[DFT-r2SCAN] ZrW3 (space group Immm): density of states within about 0.2 eV of the Fermi level = 0.657 states/eV per atom, mean Fermi velocity = 5.134 10⁵ m/s
[DFT-r2SCAN] Y5CoHg4 intermetallic (space group P4/mmm), external pressure of 1 GPa: volume = 24.0 Å³/atom
[vdW-DF-C09] As4BGaRb6 (space group C2), lattice fixed to that of Cs6GaBAs4: mean electron mass = 0.31 m_e
[AM05] YFe4Cu3O12 (space group Im-3), spins parallel: net moment = 0.44 μB/atom
[DFT-r2SCAN] Ni2Ag2Cu3Al3 intermetallic (space group Cm), external pressure of 6 GPa: longest distance from Cu to its first shell of neighbours = 2.900 Å, change in volume = -4.148 %
[DFT-PBEsol] Mo2Ga3Si (molybdenum gallium silicide) (space group Fdd2): theoretical band gap = 0.00 eV
[TM] HfO4Si (space group Cmmm): volume = 10.2 Å³/atom; vs experimental value: HfO4Si (I41/amd): volume 10.73 Å³/atom (diffraction)
[DFT-PBEsol] Na2ScTiO4 (sodium scandium titanium oxide) (space group P2/m), biaxial ε∥ = +1.6%, (001) plane: volume = 11.3 Å³/atom